At the PBEsol+DMFT level, Cr2GaC (chromium gallium carbide) (space group #166) shows a calculated energy band gap of 0.00 eV. In experiments on Cr2GaC (Cr2AlC type, P63/mmc), the band gap is 0 eV (a metal, no gap).

According to DFT-r2SCAN, Y2GaSi2 (space group Immm) has a calculated energy band gap of 0.00 eV.

According to DFT-HSE06, a (010) slab of cesium thallium chloride Cs2Tl3Cl5 (space group #12) (9.1 Å film) has a calculated energy band gap of 4.54 eV.

According to DFT-HSE06, Cu2Sn2P3Sb (space group C2) has a calculated energy band gap of 0.00 eV.

According to HSE12, the (001) surface of Cr2AgS4 (space group C2/m) (15.8 Å film) has a calculated energy band gap of 0.00 eV.

According to HSE12s, Ag2ZnSiS4 (space group Pmn21) has a calculated energy band gap of 2.67 eV. Experiment gives Ag2ZnSiS4 (Pc) an optical gap of 3.28 eV (at an unstated temperature, by diffuse reflectance spectroscopy).

At the LDA+U level, the terbium silver silicide TbAg2Si2 (space group #139) shows a calculated energy band gap of 0.00 eV.

According to HISS, the rubidium lithium yttrium chloride RbLi2YCl6 (space group #148) has a calculated energy band gap of 7.49 eV.